At the PET-OMAD-S (machine-learned potential) level, GaAuSc [Imm2, orthorhombic] shows a Debye temperature from elastic constants of 301.3 K.

According to DFT-PBEsol, rutile SnO2 [P42/mnm] has a Debye temperature from elastic constants of 517.6 K. Experiment gives it a Debye temperature of 563 K (rutile).

At the DFT-r2SCAN level, RuPbO₃ [P2₁/m, monoclinic] shows a Debye temperature from elastic constants of 291.8 K.

According to DFT-PBEsol, Cs2BaZn2Se4 [C2/m] has a Debye temperature from elastic constants of 166.6 K.

At the DFT-r2SCAN level, ordered MgS₀.₅Te₀.₅ [I-42d, tetragonal] shows a Debye temperature from elastic constants of 259.3 K.

At the DFT-r2SCAN level, NaKCsSb [P-3m1, trigonal] shows a Debye temperature from elastic constants of 158.4 K.

At the vdW-DF3-opt1 level, VGe₂ (vanadium digermanide) [I4/mmm, tetragonal] shows a Debye temperature from elastic constants of 512.0 K.

According to DFT-r2SCAN, MnCo [Pnma] has a Debye temperature from elastic constants of 659.4 K.

At the PET-OMAD-S (machine-learned potential) level, Al₃Ga₂BAs₆ [Cm, monoclinic] shows a Debye temperature from elastic constants of 362.2 K.

At the SevenNet-0+D3(BJ) (machine-learned potential) level, Mg₂Sb₂O₇ [P-1, triclinic] (remark: doubtful) shows a Debye temperature from elastic constants of 456.6 K.

According to DFT-PBEsol, GeTe (germanium telluride) [P6₃/mmc, hexagonal] has a Debye temperature from elastic constants of 235.8 K. As measured, GeTe (rhombohedral, R3m) has a Debye temperature of 215.3 K (ceramic, 300 K, from elastic constants, derived from ultrasonic sound velocities).

According to DFT-HSE06, K5AgO2Se [P4/mmm] (on the lattice of K5AgO2Po) has a Debye temperature from elastic constants of 213.4 K.

At the DFT (LDA) level, BaPb2Te2Se [Immm] shows a Debye temperature from elastic constants of 175.3 K.

At the DFT-PBEsol level, Sr2TiIrO6 [C2/m] (on the lattice of Sr2HfIrO6) shows a Debye temperature from elastic constants of 464.0 K.

At the DFT-PBEsol level, SnHgGePAs [Pm, monoclinic] shows a Debye temperature from elastic constants of 208.4 K.

According to DFT-r2SCAN, PbSc₂Sb [Cmcm, orthorhombic] has a Debye temperature from elastic constants of 251.3 K.

At the DFT-r2SCAN level, NbZrLaO₆ [P-31c, trigonal] (with the lattice vectors of LaTiNbO₆) shows a Debye temperature from elastic constants of 429.5 K.

According to DFT-PBEsol, Ta₂LiNaS₄ [P-3m1, trigonal] has a Debye temperature from elastic constants of 391.6 K.

According to DFT-PBEsol, PtRh₅TaTi [Pmm2, orthorhombic] (with the lattice vectors of TiTaCo₅Pt) has a Debye temperature from elastic constants of 594.1 K.

According to HSE06+D3(BJ), LiI (lithium iodide) [P6₃/mmc, hexagonal] has a Debye temperature from elastic constants of 220.8 K. Measurements on LiI (rock salt, Fm-3m) find a Debye temperature of 179.8 K (single crystal, 295 K, from elastic constants, from Hill average velocities, ultrasonic pulse).

According to DFT-r2SCAN, Sn₂HgMgP₄ [I-4, tetragonal] has a Debye temperature from elastic constants of 287.1 K.

According to DFT-PBEsol, NaScAsH [P63mc] has a Debye temperature from elastic constants of 330.6 K.

According to DFT-PBEsol, Gd₄Rb₃CsS₈ [R-3m, rhombohedral] has a Debye temperature from elastic constants of 257.0 K.

At the DFT-r2SCAN level, ScAsO₃ [R3m, rhombohedral] shows a Debye temperature from elastic constants of 399.1 K.

According to DFT-HSE06, BiLa₄As₂Te [P2/m, monoclinic] has a Debye temperature from elastic constants of 245.1 K.

At the DFT-r2SCAN level, V3Ga3Al2 [Pmmm] shows a Debye temperature from elastic constants of 472.4 K.

According to PET-OMAD-S+D3(BJ) (machine-learned potential), ordered AlP₀.₂₅As₀.₇₅ [Amm2, orthorhombic] has a Debye temperature from elastic constants of 389.1 K.

According to DFT-PBEsol, Zn₆TiY₅ [Immm, orthorhombic] has a Debye temperature from elastic constants of 289.8 K.

At the DFT-HSE06 level, AlCr [P4/nmm, tetragonal] shows a Debye temperature from elastic constants of 698.2 K.

According to DFT-PBEsol, Ag₂Rb₅KBr₄ [C2/m, monoclinic] has a Debye temperature from elastic constants of 125.6 K.

At the optB88-vdW level, SnCdCl₆ [R-3, rhombohedral] shows a Debye temperature from elastic constants of 229.2 K.

At the DFT-r2SCAN level, ZnCd₃S₂Te₂ [R3m, rhombohedral] shows a Debye temperature from elastic constants of 200.2 K.